According to DFT (PBEsol), Co2Pt5Ni3 in C2/m (+1.6% biaxial strain in the (001) plane) has a lattice constant a of 8.276 Å, a lattice constant b of 3.841 Å, a lattice constant c of 8.251 Å, a density of 16.08 g/cm³, a mean distance to the nearest neighbour of 2.586 Å and a shortest distance from Pt to its first shell of neighbours of 2.583 Å.

According to r2SCAN meta-GGA, orthorhombic Mo2IrPt5 in No. 38 (+1% biaxial strain in the (001) plane) has a lattice constant a of 4.632 Å, a lattice constant b of 5.555 Å, a lattice constant c of 9.533 Å, a density of 18.41 g/cm³, a mean distance to the nearest neighbour of 2.708 Å and a shortest distance from Mo to its first shell of neighbours of 2.749 Å.

According to r2SCAN+D3(BJ), orthorhombic CBr3F in No. 62 (at 6 GPa) has a lattice constant a of 7.481 Å, a lattice constant b of 8.938 Å, a lattice constant c of 5.991 Å, a density of 4.489 g/cm³, a mean distance to the nearest neighbour of 1.687 Å and a shortest distance from F to its first shell of neighbours of 1.340 Å. Measurements on CBr3F (Pnma) find a = 8.493, b = 9.644, c = 6.227 Å (1.5 K, powder neutron diffraction, on the paper's own axes).

According to HSE06 hybrid DFT, RuIn3 in P42/mnm (+1.5% biaxial strain in the (110) plane) has a lattice constant a of 7.028 Å, a lattice constant c of 7.375 Å, a density of 8.127 g/cm³, a mean distance to the nearest neighbour of 2.679 Å, a shortest distance from In to its first shell of neighbours of 2.631 Å and a longest distance from In to its first shell of neighbours of 2.797 Å. When unstrained RuIn3 (P42/mnm) is measured, a = 6.995, c = 7.236 Å (powder X-ray diffraction).

At the r2SCAN meta-GGA level, Ta4Rh in I4/m (+3% biaxial strain in the (001) plane) shows a lattice constant a of 7.398 Å, a lattice constant c of 3.204 Å, a density of 15.65 g/cm³, a mean distance to the nearest neighbour of 2.817 Å, a shortest distance from Ta to its first shell of neighbours of 2.817 Å and a longest distance from Ta to its first shell of neighbours of 2.855 Å.

At the r2SCAN meta-GGA level, tetragonal Ag4TeO5 in No. 79 shows a lattice constant a of 7.249 Å, a lattice constant c of 5.226 Å, a density of 7.729 g/cm³ and a mean distance to the nearest neighbour of 2.099 Å.

According to r2SCAN meta-GGA, orthorhombic MnCoSi in Pnma (+2% uniaxial strain along [010]) has a lattice constant a of 5.735 Å, a lattice constant b of 3.779 Å, a lattice constant c of 6.704 Å, a density of 6.489 g/cm³, a mean distance to the nearest neighbour of 2.357 Å and a shortest distance from Si to its first shell of neighbours of 2.257 Å. As measured, MnCoSi (orthorhombic Pnma) has a = 5.869, b = 3.687, c = 6.854 Å (300 K, neutron powder diffraction, on the paper's own axes).

According to r2SCAN meta-GGA, trigonal Co7RhNi2 in No. 156 has a lattice constant a of 2.519 Å, a lattice constant c of 20.19 Å, a density of 9.469 g/cm³ and a mean distance to the nearest neighbour of 2.447 Å.